AlBNAs [R3m] | PBE+SOC (remark: doubtful: the gap is so narrow that the bands may be inverted) | hole effective mass mh* harmonically averaged over directions 0.311 m0
CaLi₅ [P6/mmm] | GGA-PBEsol | average volume per atom 24.4 Å³ per atom
KLiH2S2 [P-4m2] | r²SCAN | electron effective mass m* 0.50 m0
Ba₂ZrTiO₆ [Fm3̄m], under an applied pressure of 5 GPa | GGA-PBE | average volume per atom 13.6 Å³ per atom
CdZn2Te3 [I-4m2], +3% shear strain between [001] and [110] | GGA-PBEsol | average distance from each atom to its closest neighbor 2.658 Å | shortest Zn–neighbor distance in the first coordination shell 2.631 Å | distance from Zn to its farthest first-shell neighbor 2.652 Å
BiSbSe₃, two-dimensional (2D) nanosheet, in-plane εxx = εyy = -2% | GGA-PBEsol (remark: without LO-TO splitting) | top zone-centre optical mode 211 1/cm
wurtzite magnesia [P6₃mc], [0001] axis strained uniaxially by +2.4% | PBE+D3(BJ) (remark: without LO-TO splitting) | top zone-centre optical mode 530 1/cm [experiment: unstrained MgO (rocksalt, Fm-3m): highest zone-centre phonon 396.5 cm⁻¹ (single crystal, 295 K, infrared reflectance)]
Nb₄AsP₃ [Pmm2], +1% (001) biaxial strain | GGA-PBEsol | computed band-gap energy 0.00 eV
Li₂TaNbO₆ [P4/m], under an applied pressure of 3 GPa | LAK | computed Eg^dir 2.977 eV
YLuAl₂O₆ [P3̄m1], -1.2% (0001) biaxial strain | GGA-PBEsol (remark: without LO-TO splitting) | top zone-centre optical mode 827 1/cm
Tb₂Cr₆AsP₄ [I4/mmm] | GGA-PBE | lattice constant a 3.887 Å | lattice constant c 26.70 Å
YPb2 [Cmce] | revPBE | density of electronic states g(E) within roughly 0.4 eV on either side of the Fermi level 0.663 states/eV per atom
Hf5MoC4 [P-3m1] | MACE-MPA-0 (machine-learned potential) | elastic modulus C11 334.6 GPa | elastic modulus C12 108.6 GPa | elastic modulus C13 64.88 GPa | elastic modulus C33 296.7 GPa | elastic modulus C44 -89.69 GPa
BiI₃ (bismuth iodide), two-dimensional (2D) nanosheet | HSE | computed Eg^dir 3.443 eV
LaAs (lanthanum arsenide) [F4̄3m] | DFT-LDA | average volume per atom 37.0 Å³ per atom [experiment: LaAs (Fm-3m): volume 28.72 Å³/atom (diffraction)]
SiGe [Cm], at 1 GPa | PET-MAD-S 1.6 (machine-learned potential) | average volume per atom 22.0 Å³ per atom
Ni3As [P63/mmc] | r²SCAN | average volume per atom 11.2 Å³ per atom
NaZn2Mg2 [I4/mmm] | optB88-vdW | density of electronic states g(E) within roughly 0.2 eV on either side of the Fermi level 0.387 states/eV per atom
Ta₂O₅ (tantalum(V) oxide) [Pmm2], under biaxial strain of +2% in the (001) plane, other dimensions fixed | GGA-PBE | hole effective mass mh* harmonically averaged over directions 1.910 m0 | E_strained − E_unstrained 13.03 meV atom⁻¹ | avg. in-plane stress (+ = tension) 8.608 GPa
In₆WO₁₂ [R3̄], under biaxial strain of +4.5% in the (0001) plane, other dimensions fixed | GGA-PBEsol | hole effective mass mh* harmonically averaged over directions 3.983 m0 | avg. in-plane stress (+ = tension) 12.59 GPa
Ta₃CN₂ [P6₃/mmc] | MACE-MPA-0 (machine-learned potential) | total-energy difference E − E(ordered P3̄m1) -19.20 meV atom⁻¹
LaH₂F [P6/mmm], [112̄0] axis strained uniaxially by -1% | MS2 | E_strained − E_unstrained 0.657 meV atom⁻¹ | σ_uniaxial (tensile > 0) -1.024 GPa
B20 cobalt monosilicide [P2₁3] | PW91 | average volume per atom 10.9 Å³ per atom
Au3Ag2Cu2In2 [P3m1] | GGA-PBE (remark: doubtful: it includes the strain energy of another functional's geometry) | formation energy -0.02 eV atom⁻¹
ZrTiTaN₃ [P3̄m1], 33% unlike-species pairs, P3̄m1 ordering | PET-MAD-S 1.6 (machine-learned potential) | average volume per atom 10.8 Å³ per atom
TaVRu₂ [P4/mmm] | PET-OMat-S (machine-learned potential) | average volume per atom 14.8 Å³ per atom
HfGeSi₂O₈ [Pmmm] | GGA-PBEsol (remark: without LO-TO splitting) | top zone-centre optical mode 928 1/cm
SnBiGaSe₄, two-dimensional (2D) nanosheet, in the SnBiSbSe₄ lattice | GGA-PBE (remark: doubtful) | conduction band minimum below the vacuum level 5.37 eV
W₂CoPt [Pmm2] | GGA-PBEsol | formation energy -0.10 eV atom⁻¹
BaSrHf2O6 [P4/mmm], +1.5% biaxial strain in the (001) plane | PET-OMAD-S (machine-learned potential) | E_strained − E_unstrained 7.118 meV atom⁻¹ | avg. in-plane stress (+ = tension) 5.268 GPa
SrTiO3 [P63/mmc], +1.2% biaxial strain in the (0001) plane | GGA-PBE | lattice strain Δd/d0 of the (0001) planes -0.679 %
Pb₂ZrHfO₆ [P4/mmm], under an applied pressure of 3 GPa | GGA-PBE | computed band-gap energy 2.42 eV